AlB2-type PuB2 [P6/mmm] by DFT (LDA) (remark: not the ground state) => average volume per atom 10.6 Å³/atom; vs experiment: volume = 11.57 Å³/atom (diffraction)
ZrTiPd2Si2 [R3m] by DFT-PBEsol => average volume per atom 17.3 Å³/atom
NaLiZnTe<sub>2</sub> [P3m1], +3% (0001) biaxial strain, out-of-plane dimension fixed by DFT-HSE06 => avg. NN distance r<sub>NN</sub> 2.812 Å, minimum distance from Li to its nearest neighbors 2.764 Å, maximum first-shell Li–neighbour separation r<sub>max</sub> 3.259 Å
Al<sub>2</sub>RuCu<sub>2</sub> [I4/mmm] by MACE-MPA-0 (machine-learned potential) => average volume per atom 13.1 Å³/atom